Computed values

FeCo4Pt (space group F-43m)
functional: LDA
remark: doubtful: it includes the strain energy of another functional's geometry
E_f: 0.1 eV atom⁻¹

Ca2IrGaO6 (space group C2/m)
functional: PBEsol
net magnetic moment μ: 0.2 Bohr magnetons per atom

TiTa2NbS8 (space group P2/m), +3.6% shear strain between [100] and [001]
functional: r2SCAN+D3(BJ)
theoretical band gap E_g: 0.0 eV

MgZn3SeSTe2 (space group Cm)
functional: HSE06
theoretical E_g (direct): 2.285 eV

CoAu2CuBi2 (space group C2/m)
functional: LDA
net magnetic moment μ: 0.0 Bohr magnetons per atom

ReCoSi (space group P-62m)
functional: MACE-MPA-0 (machine-learned potential)
second-order elastic constant C44: 143.3 GPa
Poisson's ratio (Hill): 0.306
longitudinal wave velocity of the polycrystalline aggregate: 5.647 km s⁻¹
isotropic aggregate V_S: 2.985 km s⁻¹
Debye temperature from elastic wave velocities: 433.2 K

PbGe2Cl6 (space group C2/m), -1% uniaxial strain along [100]
functional: HSE06
theoretical E_g (direct): 3.676 eV
directional harmonic mean hole mass ⟨1/m_h*⟩⁻¹: 2.456 m_0

CdI2-type MgI2 (space group P-3m1)
functional: LDA
volume per atom: 32 Å3/atom
measured: volume = 34.18 Å³/atom (150 K, diffraction)

Sn4Hg2S3Te3 (space group Pm)
functional: PET-OMAD-S (machine-learned potential)
volume per atom: 29 Å3/atom

Fe3SnTe2 (space group P6_3/mmc)
functional: rVV10
net magnetic moment μ: 1.1 Bohr magnetons per atom

MgZr4N5 (space group Immm)
functional: r2SCAN
Debye temperature from elastic wave velocities: 734.1 K

HgZn3SeTe3 (space group Amm2)
functional: MS2
remark: doubtful: it includes the strain energy of another functional's geometry
E_f: -0.4 eV atom⁻¹

C4H4BI3N2 (space group P-1)
functional: optPBE-vdW
CBM effective mass: 3.32 m_0

Pd8AuGe2 (space group C2/m), -3% biaxial strain in the (001) plane
functional: r2SCAN
length of lattice vector a: 13.74 Å
cell length b: 3.879 Å
c: 6.654 Å
density ρ: 11.97 g/cc
mean nearest-neighbor separation: 2.511 Å
minimum first-shell coordination distance d_min of Ge: 2.483 Å

W3VCrN5 (space group R3m), at a pressure of 1.5 GPa
functional: PBEsol
remark: not the ground state
net magnetic moment μ: 0.3 Bohr magnetons per atom

IrPtCu3Al5 (space group P4mm)
functional: PBEsol
volume per atom: 13 Å3/atom

RhCo3C (space group Pm-3m), lattice parameters set to RhCo3N values
functional: PBEsol
bulk modulus: 207 GPa

CsNaLaRuO6 (space group F-43m)
functional: SCAN+rVV10
E_f: -1.9 eV atom⁻¹

copper(I) cyanide (CuCN) (space group P6mm)
functional: r2SCAN
theoretical band gap E_g: 1.9 eV

Mn2Co21B6 (space group Fm-3m), +0.75% biaxial strain parallel to (001)
functional: r2SCAN
average DOS within approximately ±0.4 eV of the Fermi level: 0.968 states/eV per atom
electron spin polarization in an energy window around E_F: -55.84 %
largest local spin magnetic moment μ_spin: 3.517 Bohr magnetons

C14H24Sn2 (space group C2/m)
functional: rVV10
remark: doubtful
directional harmonic mean hole mass ⟨1/m_h*⟩⁻¹: 2.489 m_0

BaAg2MnO4 (space group I222)
functional: PBEsol
remark: doubtful: the gap is so narrow that the bands may be crossed or inverted
theoretical band gap E_g: 0.0 eV

NaBaLaBr6 (space group P3)
functional: r2SCAN
volume per atom: 31 Å3/atom

RbGeO (space group I4/mmm)
functional: SevenNet-l3i5 (machine-learned potential)
volume per atom: 34 Å3/atom

PbHgTe2 (space group P4/mmm)
functional: BEEF-vdW
volume per atom: 33 Å3/atom

PbZn4Se5 (space group I-4m2)
functional: r2SCAN
volume per atom: 25 Å3/atom

PbSn2Se3 (space group Immm), +2.25% biaxial strain parallel to (001)
functional: r2SCAN+rVV10
volume per atom: 28 Å3/atom

IrCo2AgAl4 (space group R-3m)
functional: PBEsol
theoretical band gap E_g: 0.0 eV

Ta2Pt (space group I4/mmm)
functional: r2SCAN
average DOS within approximately ±0.2 eV of the Fermi level: 0.931 states/eV per atom
⟨v_F⟩: 4.036 10⁵ m/s
second-order elastic constant C11: 363.0 GPa
second-order elastic constant C12: 170.8 GPa
second-order elastic constant C13: 178.6 GPa
second-order elastic constant C33: 406.7 GPa

NpSbTe (space group P4/nmm)
functional: LDA
average DOS within approximately ±0.2 eV of the Fermi level: 2.829 states/eV per atom
electron spin polarization in an energy window around E_F: 92.19 %
largest local spin magnetic moment μ_spin: 3.551 Bohr magnetons

MnCr2SiSe6 (space group R3)
functional: MACE-MPA-0 (machine-learned potential)
volume per atom: 20 Å3/atom

MgPb3Hg2Te6 (space group C2)
functional: HSE06
theoretical band gap E_g: 1.1 eV